DFT results

SnGe2Si5 [P-42m, no. 111], Sn_{i}^×, 32-atom supercell | r2SCAN (remark: doubtful: a label or description may not fit the structure that was computed) | maximum host-atom displacement Δr_max: 2.375 Å
Ca3AuIn3Ge2 [P31m, no. 157], H_{i}^×, 27-atom supercell | r2SCAN | maximum host-atom displacement Δr_max: 0.125 Å
MgNbIrNi [F-43m, no. 216], Ag_{Ir}, substituted fraction x = 1/8 | AM05 (remark: doubtful: it includes the strain energy of another functional's geometry) | energy of substitution: 1.62 eV
LaRu2Ge2(100) slab [I4/mmm, no. 139], 8.5 Å thick film | PBEsol | surface formation energy: 1.96 J m⁻²
Cs2NaLiGe2F12 [C2, no. 5] | AM05 (remark: doubtful: it includes the strain energy of another functional's geometry) | heat of formation: -2.68 eV per atom
CaAlSi [I41md], (100) surface, 8.4 Å film | PBEsol | DOS near EF (about ±0.2 eV): 0.512 states/eV per atom
Cs2CaClI3(010) slab [Immm, no. 71], 12.1 Å thick film | HSE06 | surface formation energy: 0.11 J m⁻²
PtPd3Ag2 [P21/m, no. 11] | EAM (force field) | bulk elastic modulus: 172 GPa
Hf5TaC6 [C2/m], (010) surface, 14.6 Å film | r2SCAN | mean nearest-neighbour distance: 2.228 Å | vertical distance between the film's topmost and bottommost nuclei: 12.81 Å | minimum nearest-neighbour distance: 2.127 Å
Mg2Zn2S3Te [Cm], (010) surface, 4.0 Å film | rev-vdW-DF2 | ionization energy: 6.37 eV
Bi2S3 [P-1, no. 2], V_{Bi}^× (site 1 of 3), 30-atom supercell, Bi-rich conditions | BLYP+D3 (remark: doubtful: it includes the strain energy of another functional's geometry) | E_form: 2.85 eV
CuBS2 [I-42d] | revPBE0 | computed max. energy gap near EF: 3.519 eV | computed E_gap (HOMO-LUMO): 3.519 eV [lab value: band gap = 3.61 eV (powder, UV-Vis diffuse reflectance)]
BaEuFe2O5 [P4/mmm], neutral Fe vacancy, 36-atom cell | PBEsol (remark: not the ground state) | mean outward relaxation of the nearest neighbours around the defect: 0.179 Å | maximum host-atom displacement Δr_max: 0.234 Å
Sr2PtPd3 [R-3m, no. 166], Ni_{Pt}, substituted fraction x = 1/4 | HSE06 | energy of substitution: 1.57 eV
FeRhCu2(100) slab [I-4m2, no. 119], 3.7 Å thick film | r2SCAN | magnetic moment: 1.02 μB per atom
Zr3Au [P4/mmm], (110) surface, 11.3 Å film | LDA | E_vac − EF: 4.06 eV
PtTe5 [Cmmm], (100) surface, 6.2 Å film | HSE06 | E_vac − EF: 5.01 eV
CaGe2O5 [P-1, no. 2] | mBEEF | computed max. energy gap near EF: 3.382 eV | computed E_gap (HOMO-LUMO): 3.382 eV
SnSi5 [Cmc21, no. 36], V_{Sn}^×, 36-atom supercell, Si-rich conditions | LDA (remark: doubtful: it includes the strain energy of another functional's geometry) | E_form: 4.23 eV
LuAlO3 [Imma, no. 74], V_{Lu}^×, 40-atom supercell | PBEsol | total spin moment ms of the cell: 2.967 μB | maximum spin magnetic moment on a single atom: 0.524 μB
LiMoS2 [P-1, no. 2] | DD-RSH-CAM | computed max. energy gap near EF: 1.630 eV | computed E_gap (HOMO-LUMO): 1.630 eV
Sc2Mn3Al [R-3m, no. 166] | MS-PBEl | DOS near EF (about ±0.4 eV): 0.839 states/eV per atom
Sc2Pd2Pb [P4/mbm, no. 127] | PBEsol | DOS near EF (about ±0.4 eV): 0.549 states/eV per atom
TiVO4(110) slab [C2221, no. 20], 9.2 Å thick film | r²SCAN+D3(BJ) (remark: doubtful: the cells may differ in a second way, such as a distortion that only some of them made, so their differences needn't come from the stated change) | maximum spin magnetic moment on a single atom: 1.436 μB